Calculated properties

formula & symmetry & case & method & result & experimental value \\
\hline
Au$_4$Ga$_3$Sb & #139 & on the lattice of Au4Sn3Sb & GGA-PBEsol & density of states within about 0.2 eV of the Fermi level 0.426 states/eV per atom & - \\
In$_4$N$_2$PAs & #156 & - & r²SCAN & formation energy -0.03 eV/atom & - \\
Nb$_6$Cr$_5$Ni & #71 & - & HSE & density of states within about 0.4 eV of the Fermi level 0.619 states/eV per atom & - \\
Ba2TaNbO7 & Amm2 & on the lattice of Sr2TaNbO7 & HSE & computed smallest direct gap 3.933 eV & - \\
Mg$_4$PdZn$_2$ & #166 & on the lattice of Mg4PdAu2 & r²SCAN+SOC & density of states within about 0.2 eV of the Fermi level 0.299 states/eV per atom & - \\
Li$_2$RuO$_3$ (lithium ruthenate) & #71 & - & OFR2 & density of states within about 0.2 eV of the Fermi level 0.383 states/eV per atom; spin polarisation near the Fermi level -18.60 %; largest spin moment on one atom 1.275 μB & - \\
SiO$_2$ (silicon(IV) oxide) & #141 & - & non-SCC DFTB (tight binding) & energy relative to the Pa-3 structure -219.4 meV/atom & - \\
WV3S4Te4 & P-6m2 & - & v2-sregTM & density of states within about 0.4 eV of the Fermi level 0.507 states/eV per atom; spin polarisation near the Fermi level -18.70 %; largest spin moment on one atom 0.864 μB & - \\
Au$_6$InSn & #187 & - & PET-OMAD-S (machine-learned potential) & formation energy -0.09 eV/atom & - \\
C$_7$H$_7$ClO$_4$ & #2 & at 1 GPa & r²SCAN+D3(BJ) & volume 9.4 Å³/atom & C7H7ClO4 (P-1) at ambient pressure: volume 10.36 Å³/atom (120 K, diffraction) \\
ZrO2 & Pbcn & - & DD-r²SCANH & computed smallest direct gap 6.630 eV & ZrO2 (monoclinic, P21/c): smallest direct gap 5.3 eV (electron energy loss spectroscopy) \\
HfVBr6 & P-31m & spins parallel & r²SCAN+D3(BJ) & largest spin moment on one atom 2.454 μB & - \\
Nb3Co4Ge4 & Immm & - & PET-OMat-S (machine-learned potential) & lowest optical phonon at the zone centre (negative if imaginary) 50.24 cm⁻¹ & - \\
CoNi$_2$Cu$_3$Al$_6$ & #6 & +4.5% biaxial strain in the (001) plane & HSE & magnetic moment 0.09 μB/atom & - \\
Fe$_3$Pt$_8$ & #12 & - & PBEsol+SOC & magnetic moment 1.02 μB/atom & - \\
Cd2Zr3O8 & C2/m & +1.5% biaxial strain in the (010) plane & PET-MAD-S 1.6 (machine-learned potential) & energy relative to the unstrained cell 4.162 meV/atom; mean in-plane stress, positive in tension 3.148 GPa & - \\